DFT results

| Compound | Symmetry | System | Functional | Result | experiment |
|---|---|---|---|---|---|
| tetragonal Na4Fe2BeAs4 | I-42m, No. 121 | transition: Néel | r2SCAN linear response | mean-field Néel temperature T_N from linear-response theory 1242 K; linear-response Curie–Weiss temperature Θ_CW -1201 K; magnon bandwidth from linear-response theory 187 meV; spin-wave velocity (linear response) 77.2 km s⁻¹ | - |
| hexagonal Mg3PtAu2Al3 | P-62m, No. 189 | - | DFT (r2SCAN) | volume 17.5 Å3/atom | - |
| triclinic (C3H3N3)2(I2) | P-1, No. 2 | - | r2SCAN+D4 | enthalpy of formation 0.08 eV/atom | - |
| cubic MgWO4 | F-43m, No. 216 | - | hybrid DFT (HSE06) | computed smallest direct band-gap energy E_g,dir 6.64 eV | MgWO4 (P2/c): band gap = 4.95 eV (77 K, excitation threshold of thermally stimulated luminescence) |
| monoclinic Fe3Cl8 | C2, No. 5 | - | DFT (r2SCAN) | volume 24.4 Å3/atom | - |
| double perovskite Ca2FeReO6 | - | - | DFT (r2SCAN) | enthalpy of formation -2.38 eV/atom | - |
| BaLa2ZnO5 | I4/mcm | - | hybrid DFT (HSE06) | computed smallest direct band-gap energy E_g,dir 4.93 eV | - |
| orthorhombic K2Ni3O4 | Fddd, No. 70 | - | r2SCAN+rVV10 | density 4.27 g/cc; cohesive energy E_c 4.38 eV/atom | - |
| tetragonal RaPb4WO8 | P-4n2, No. 118 | - | DFT (r2SCAN) | volume 20.7 Å3/atom | - |
| cubic Cs2TlAgF6 | Fm-3m, No. 225 | - | hybrid DFT (HSE06) | computed energy gap 2.39 eV | - |
| orthorhombic CrNiRh | Amm2, No. 38 | no spin | DFT (r2SCAN) | enthalpy of formation 0.09 eV/atom | - |
| cubic LiY2Pt | Fm-3m, No. 225 | - | DFT (r2SCAN) | enthalpy of formation -0.70 eV/atom | - |
| monoclinic LiH2PO2 | C2/m, No. 12 | - | r2SCAN+rVV10 | density 1.64 g/cc; energy relative to competing phases 50 meV per atom; cohesive energy E_c 4.08 eV/atom | - |
| cubic RbBF4 | F-43m, No. 216 | - | hybrid DFT (HSE06) | computed smallest direct band-gap energy E_g,dir 9.40 eV | - |
| orthorhombic CsNbTeO6 | Imma, No. 74 | - | DFT (r2SCAN) | volume 15.3 Å3/atom | - |
| tetragonal Rb2TlPdCl5 | P4/nmm, No. 129 | - | DFT (r2SCAN) | density 3.99 g/cc; energy relative to competing phases 38 meV per atom; cohesive energy E_c 3.07 eV/atom | - |
| monoclinic Cr2O3F | Pc, No. 7 | - | r2SCAN+U | volume 9.8 Å3/atom | - |
| rhombohedral NaBiTe2 | R-3m, No. 166 | - | HSE06 with spin-orbit coupling | E_g,dir − E_g (HSE06+SOC) 0.09 eV; decrease in the HSE06 bandgap on including SOC 0.85 eV | - |
| triclinic KBiZrS4 | P-1, No. 2 | - | r2SCAN+rVV10 | net spin moment 0.00 Bohr magnetons per atom | - |
| rhombohedral KSbN2 | R-3m, No. 166 | - | hybrid DFT (HSE06) | computed smallest direct band-gap energy E_g,dir 3.05 eV | - |
| D022 VPt3 | - | - | DFT (PBE) | largest local moment 0.86 Bohr magnetons; J_s 0.00 T; magnitude of the spin polarization at the Fermi level 0.0 %; energy gain of the FM state over the most stable alternative spin configuration -11 meV per magnetic atom | saturation moment per atom = 0.025 μB (4.2 K, high-field magnetization to 150 kOe); VPt3 (phase not stated): ordered moment = 1 μB (for V, 1.7 K, atomically ordered) |
| NaCu6O8 | Fm-3m | - | DFT (r2SCAN) | density 4.81 g/cc; cohesive energy E_c 3.90 eV/atom; density of states at the Fermi energy 0.213 per eV per atom | - |
| δ-NbN | - | along: 1 1 1 | DFT (r2SCAN) | theoretical tensile strength 101.6 GPa; strain at ultimate tensile strength (UTS) 52 % | - |
| cubic Cs2AgFeCl6 | - | - | r2SCAN+rVV10 | density 4.03 g/cc; cohesive energy E_c 3.39 eV/atom | - |